Task: estimate the DFT-PBEsol result for CdH12TeO9 (R3) (under 4.5 GPa pressure).
Answer: volume 8.4 A^3/atom

Q: What does DFT-PBEsol give for ScNb2Al4 (I4/mmm)?
A: The volume is 17.5 A^3/atom.

Task: estimate the GFN1-xTB (tight binding) result for Ti2V2C3 (C2/m) ((001) plane strained biaxially by -1.5%).
Answer: volume 9.8 A^3/atom

Task: estimate the PET-OMat-S (machine-learned potential) result for Sc2Fe7 (C2/m).
Answer: volume 13.4 A^3/atom

Q: What does hybrid DFT (HSE06) give for Ca2NiN2 (C2/m) (uniaxially strained by -1% along [010])?
A: The volume is 15.3 A^3/atom.
When unstrained Ca2NiN2 (I4/mmm) is measured, the volume is 15.56 Å³/atom (297 K, diffraction).

Q: What does PET-MAD-S 1.6 (machine-learned potential) give for BaLiBiTe3 (P21/m)?
A: The volume is 35.2 A^3/atom.

Task: estimate the DFT-PBEsol result for cesium hexafluororhenate(IV) (P-3m1).
Answer: volume 18.6 A^3/atom

Q: What does SevenNet-0 (machine-learned potential) give for cupric oxide (R3m)?
A: The volume is 11.6 A^3/atom.
As measured, CuO (C2/c) has a volume of 9.85 Å³/atom (diffraction).

Task: estimate the hybrid DFT (HSE06) result for Ag2ZrWO6 (R3).
Answer: volume 14.0 A^3/atom

Q: What does HSE06+D3 give for β-acetonitrile (C2H3N) (under 1 GPa pressure)?
A: The volume is 9.3 A^3/atom.
As measured, C2H3N (Cmc21) at ambient pressure has a volume of 10.74 Å³/atom (206 K, diffraction).

Q: What does DFT-PBEsol give for Rb4Mg2SnSi (Amm2)?
A: The volume is 39.3 A^3/atom.

Q: What does DFT (r2SCAN) give for NiGeO3 (R32)?
A: The volume is 9.5 A^3/atom.